DFT results

According to r2SCAN, monoclinic GaSr<sub>2</sub>P<sub>2</sub>O<sub>8</sub>F<sub>2</sub> (space group P2<sub>1</sub>/c) (under biaxial strain of +1.5% in the (001) plane, other dimensions fixed) has a softest optical mode frequency at q = 0 (negative if unstable) of 57.95 cm^-1.

According to r2SCAN, hexagonal NiCo<sub>4</sub>Fe (space group P6/mmm) has a net spin moment of 1.8 μ_B/atom.

According to LDA, FeNiCu2 (space group I-4m2) has a heat of formation of 0.1 eV/atom.

According to PET-MAD-S 1.6 (machine-learned potential), orthorhombic ordered In<sub>0.5</sub>Ga<sub>0.5</sub>Se<sub>0.25</sub>Te<sub>0.75</sub> (space group Fmm2) has a volume per atom of 30 Å^3/atom.

According to r2SCAN-L, monoclinic Zn<sub>4</sub>CuAg (space group C2/m) ((100) biaxial strain, ε = -4.5%) has a DOS near E<sub>F</sub> (about ±0.2 eV) of 0.207 states/eV per atom.

According to PBEsol+SOC, cubic GaTi<sub>3</sub>C (space group Pm-3m) has a theoretical energy band gap of 0.0 eV.

According to TM, tetragonal Ag<sub>2</sub>Ta<sub>3</sub> (space group I4/mmm) has a heat of formation of 0.1 eV/atom.

At the PET-OMat-S (machine-learned potential) level, orthorhombic Ta<sub>3</sub>TiB<sub>4</sub> (space group Pmm2) (+2.4% [001] uniaxial strain) shows a volume per atom of 11 Å^3/atom.

At the DSH level, rhombohedral AsN<sub>9</sub> (space group R-3) (using the SbN<sub>9</sub> cell parameters) shows a theoretical energy band gap of 6.0 eV.

According to r2SCAN+D3(BJ), monoclinic ordered Al<sub>0.5</sub>Ga<sub>0.5</sub>N (space group P2<sub>1</sub>/m) has an average distance from the Ga site to its 2 nearest neighbors of 2.089 Å.

According to PET-OMat-S+D3(BJ) (machine-learned potential), monoclinic C<sub>2</sub>H<sub>6</sub>Zn (space group P2<sub>1</sub>/c) has a volume per atom of 10 Å^3/atom.

According to HSE06@PBE, double perovskite barium yttrium niobate ((001) biaxial strain, ε = +1.6%) has a theoretical smallest valence-to-conduction band gap at the same k-point of 4.766 eV. Experiment gives unstrained Ba2YNbO6 (Fm-3m) a band gap of 3.8 eV (powder, diffuse reflectance).